Compound & Space group & System & Functional & Remark & Result & experimental value \\
\hline
Zn2HfTiN4 & Cc & (91-1) facet & GGA-PBEsol & - & surface energy 1.35 J/m2 & - \\
Y5Si2B8 & P4/mbm & - & r2SCAN, Reuss's bound at 300 K & - & Reuss bulk modulus at 300 K by r2SCAN 120.7 GPa & - \\
AuScTe2 & R-3m & no spin & r2SCAN+rVV10 & - & density 6.47 g/cm³; cohesive energy 4.03 eV/atom & - \\
Mg14Ti7O12N9 & P-3m1 & - & r2SCAN, for the best-conducting or the mean polarisation & - & energy of the lowest plasmon for the best-conducting or the mean polarisation 1.66 eV & - \\
Li3MgHf12N16 & C2/m & - & r²SCAN & - & density 11.23 g/cm³; energy above competing phases 1 meV/atom; cohesive energy 6.81 eV/atom; states at Fermi level 0.10 per eV per atom & - \\
Zr3BeB5 & Amm2 & - & r²SCAN & - & net moment 0.00 μB/atom & - \\
PtBe4Al & P63mc & - & r²SCAN & - & energy of formation -0.44 eV/atom & - \\
NdCrSe3 & Pnma & - & HSE & 4f levels left out & computed least direct gap 0.63 eV; computed band gap with spin-orbit coupling 0.57 eV & - \\
Co4Cr2O9 & P-3c1 & - & r²SCAN & - & volume 8.8 Å³/atom & - \\
CsAgF2 & P4/mmm & - & HSE & - & complexity factor of the holes in HSE06 7.1; hole mass in HSE06, in the lightest direction 0.68 mₑ; least vertical distance from the holes' band to the next, near its edge, in HSE06 1.77 eV; assured complexity factor of the holes in HSE06 3.0; assured density-of-states mass of the holes in HSE06 2.02 mₑ & - \\
Ba2BiAlTe2Se3 & Pnma & - & r²SCAN & - & energy of formation -1.39 eV/atom & - \\
CuCdBS3 & Cc & - & r2SCAN+rVV10 & - & density 4.26 g/cm³; energy above competing phases 62 meV/atom; cohesive energy 3.99 eV/atom & - \\
CdZnSe2 & P-4m2 & - & HSE & - & net moment 0.00 μB/atom & - \\
HfTa9Nb2C6 & P31m & - & r²SCAN & - & bulk modulus 256 GPa & - \\
Li2GeS3 & Cmc21 & - & r²SCAN & - & electrons' distance to the next band at their edge 0.41 eV; holes' least distance to the next band, among the states near their edge 0.00 eV; hole mass in the lightest direction 0.56 mₑ; hole mass in the heaviest direction 3.56 mₑ; distance from the holes' edge to the other spin's 0.00 eV; holes' distance to the next band at their edge 0.24 eV & - \\
Sc6HfTa2C6N3 & P-31m & gap: HSE06, wavelength: 248, period: 100, width: 27, height: 150 & Meep, on r2SCAN & - & wire-grid extinction ratio at 248 nm 44.6 dB; wire-grid transmittance at 248 nm 50 % & - \\
NaSbSe2 & R-3m & - & HSE & - & computed least direct gap 1.41 eV; computed band gap with spin-orbit coupling 1.07 eV & NaSbSe2 (Fm-3m): band gap = 1.3 eV (298 K, approximate) \\
SnSbSeSF & C2/m & - & HSE06+D3 & - & static permittivity 98.4 & - \\
Al4Rh2O9 & P-3c1 & temperature: 300, mass of: Rh, mass: 69.7 & Boltzmann equation in r2SCAN, with Rh's mass set to 69.7 & - & mean lattice thermal conductivity at 300 K by the Boltzmann equation in r2SCAN, with one element's mass changed 28.23 W/(m K); lattice thermal conductivity in its best direction at 300 K by the Boltzmann equation in r2SCAN, with one element's mass changed 28.30 W/(m K); lattice thermal conductivity in its worst direction at 300 K by the Boltzmann equation in r2SCAN, with one element's mass changed 28.09 W/(m K); ratio of the best direction's lattice thermal conductivity to the worst's at 300 K by the Boltzmann equation in r2SCAN, with one element's mass changed 1.01; mean lattice thermal conductivity with one isotope of each element at 300 K by the Boltzmann equation in r2SCAN, with one element's mass changed 28.47 W/(m K); mean width of the phonons, as a share of their frequency, at 300 K by the Boltzmann equation in r2SCAN, with one element's mass changed 0.63 % & - \\
BeBr2 & P42/nmc & temperature: 300 & r2SCAN+rVV10 & - & lattice thermal conductivity in r2SCAN with dispersion forces at 300 K in the best direction 16.8 W/(m K); mean lattice thermal conductivity with one isotope of each element at 300 K by the Boltzmann equation in r2SCAN 11.73 W/(m K); share of the heat-carrying phonons' scattering that is by four-phonon collisions at 300 K by the Boltzmann equation in r2SCAN 11.0 %; free path beyond which half of the heat is carried at 300 K by the Boltzmann equation in r2SCAN 23.9 nm; lattice thermal conductivity along a at 300 K by the Boltzmann equation in r2SCAN 16.84 W/(m K); lattice thermal conductivity along b at 300 K by the Boltzmann equation in r2SCAN 16.84 W/(m K) & - \\
Sr2Mn2OSe2F2 & I4/mmm & - & HSE & without scattering by spins & lattice thermal conductivity along a at 300 K by the Boltzmann equation in HSE06 2.02 W/(m K); lattice thermal conductivity along b at 300 K by the Boltzmann equation in HSE06 2.02 W/(m K); lattice thermal conductivity along c at 300 K by the Boltzmann equation in HSE06 1.02 W/(m K); mean lattice thermal conductivity with one isotope of each element at 300 K by the Boltzmann equation in HSE06 1.69 W/(m K); lattice thermal conductivity in its best direction at 300 K by the Boltzmann equation in HSE06 2.02 W/(m K) & - \\
Cs2RbGaOS2 & P21/c & (001) facet & r²SCAN & perhaps lowered by a distortion & surface energy 0.24 J/m2 & - \\
delafossite AuAlO2 & R-3m & - & r²SCAN & - & mean linear thermal expansion at 300 K in the full quasi-harmonic approximation by r2SCAN 7.4 10⁻⁶/K; share of the positive part of the expansion at 300 K that modes with a negative Grüneisen parameter cancel, by r2SCAN 0.00 %; ratio of the lattice thermal conductivity to the linear expansion at 300 K in r2SCAN 5.38 MW/m & - \\
Zr6RuAl2 & P-62m & - & Meep, on r2SCAN & - & wire-grid extinction ratio at 365 nm 31.0 dB; wire-grid transmittance at 365 nm 66 % & - \\
MgBe3S4 & I-42m & - & r²SCAN & - & computed band gap 3.57 eV & - \\
BaWO4 & P21/c & - & r2SCAN+U & - & shear modulus 33 GPa; Young's modulus 84 GPa & - \\
MnGa2Al2 & Pn-3m & - & r²SCAN & - & computed band gap 0.00 eV & - \\
MoO3 & P212121 & - & HSE & - & computed least direct gap 2.97 eV & MoO3 (orthorhombic alpha-MoO3, Pnma): smallest direct gap = 3.2 eV (nanostructure, diffuse reflectance spectroscopy) \\
GaVO4 & P21/c & - & r²SCAN & - & volume 15.7 Å³/atom & - \\
LiAlP2S6 & P-31c & - & HSE06+D3 & - & volume 18.6 Å³/atom & - \\
KYHf3CN4 & R-3m & - & r²SCAN & - & energy of formation -1.54 eV/atom & - \\
Zr3SeS5 & Pmn21 & (010) facet & r2SCAN+rVV10 & - & ionization energy 6.63 eV & - \\